Q: What does DFT-r2SCAN give for the tantalum nitride Ta4N5 (I4/m, No. 87)?
A: The formation energy per atom is -1.27 eV/atom.

Task: estimate the DFT-PBE result for NdTl (P4/mmm).
Answer: formation energy per atom -0.39 eV/atom

Q: What does r²SCAN+rVV10 give for the cesium barium bromide CsBaBr3 (Cmcm, No. 63)?
A: The formation energy per atom is -2.30 eV/atom.

Q: What does r²SCANh give for ZrAuGa intermetallic (F-43m, No. 216)?
A: The formation energy per atom is -0.68 eV/atom.

Task: estimate the DFT-r2SCAN result for the thallium indium sulfide TlInS2 (R-3m, No. 166).
Answer: formation energy per atom -0.70 eV/atom

Q: What does r²SCAN+U give for the barium nickel fluoride BaNiF5 (P42/mmc, No. 131)?
A: The formation energy per atom is -2.88 eV/atom.

Q: What does DFT-r2SCAN give for Nb2O5 (Cmm2)?
A: The formation energy per atom is -2.87 eV/atom.
In experiments on Nb2O5 (high-temperature form, P2/m), the formation enthalpy is -454 kcal/mol (298 K).

Task: estimate the DFT (LDA) result for the lanthanum gallium germanide La2GaGe2 (Cmcm, No. 63).
Answer: formation energy per atom -0.80 eV/atom

Q: What does DFT-r2SCAN give for the cerium nickel tin silicide CeNi5SnSi2 (Cmcm, No. 63)?
A: The formation energy per atom is -0.56 eV/atom.

Q: What does HSEsol give for PbSn2S2I2 (C2/m, No. 12)?
A: The formation energy per atom is -0.50 eV/atom.

Q: What does r²SCAN+U give for the manganese titanium iridium oxide Mn2TiIrO6 (R3, No. 146)?
A: The formation energy per atom is -2.07 eV/atom.

Q: What does DFT-r2SCAN give for EuTiO3(OH) (C2/m, No. 12)?
A: The formation energy per atom is -2.81 eV/atom.

Task: estimate the r²SCAN+rVV10 result for Pt2Te2Se (R-3m, No. 166).
Answer: formation energy per atom -0.40 eV/atom

Task: estimate the r²SCAN+rVV10 result for Cs2Tl5SbF10 (P1, No. 1).
Answer: formation energy per atom -2.28 eV/atom

Q: What does DFT-r2SCAN give for AgNO2 (Imm2)?
A: The formation energy per atom is -0.15 eV/atom.
In experiments on it, the formation enthalpy is -10.77 kcal/mol (298 K).

Q: What does DFT-r2SCAN give for FeRuO3F2 (P-1, No. 2)?
A: The formation energy per atom is -1.66 eV/atom.

Q: What does DFT-r2SCAN give for CaLa3Co3C3 (Imm2)?
A: The formation energy per atom is -0.10 eV/atom.

Task: estimate the r²SCAN+rVV10 result for thiospinel CuTi2S4 (Fd-3m).
Answer: formation energy per atom -1.38 eV/atom

Q: What does DFT-r2SCAN give for MgGeP2 (Pna21)?
A: The formation energy per atom is -0.40 eV/atom.

Q: What does DFT-r2SCAN give for the yttrium magnesium hydride Y3MgH4 (P-43m, No. 215)?
A: The formation energy per atom is -0.40 eV/atom.

Task: estimate the DFT-PBE result for the magnesium silicide Mg2Si (Cmmm, No. 65).
Answer: formation energy per atom 0.06 eV/atom
Experiment gives Mg2Si (Fm-3m) a formation enthalpy of -67 kJ/mol.

Q: What does r²SCAN+rVV10 give for Na2MgTe2 (Ibam)?
A: The formation energy per atom is -1.07 eV/atom.

Q: What does r²SCANh give for SrY2TiO6 (P21)?
A: The formation energy per atom is -3.61 eV/atom.

Q: What does r²SCANh give for LiLuW2O8 (C2)?
A: The formation energy per atom is -2.69 eV/atom.

Task: estimate the DFT-r2SCAN result for the magnesium hafnium zirconium nitride Mg2HfZrN4 (Imma, No. 74).
Answer: formation energy per atom -1.63 eV/atom

Q: What does DFT-HSE06 give for Ca2Ge3O8 (R-3m, No. 166)?
A: The formation energy per atom is -2.18 eV/atom.

Q: What does DFT-r2SCAN give for KAlSi2S6 (P1, No. 1)?
A: The formation energy per atom is -1.09 eV/atom.

Q: What does HSEsol give for Ag2TeSe2S (Cc, No. 9)?
A: The formation energy per atom is -0.09 eV/atom.

Q: What does r²SCAN+rVV10 give for Ar2K3F3 (Immm, No. 71)?
A: The formation energy per atom is -2.20 eV/atom.

Task: estimate the r²SCAN+D3 result for Ir2TeI4 (Cm, No. 8).
Answer: formation energy per atom -0.19 eV/atom

Q: What does r²SCAN+rVV10 give for the cesium indium iodide CsIn4I5 (R-3m, No. 166)?
A: The formation energy per atom is -0.71 eV/atom.

Task: estimate the DFT-r2SCAN result for Y2Rh3Si5 (C2/c).
Answer: formation energy per atom -1.03 eV/atom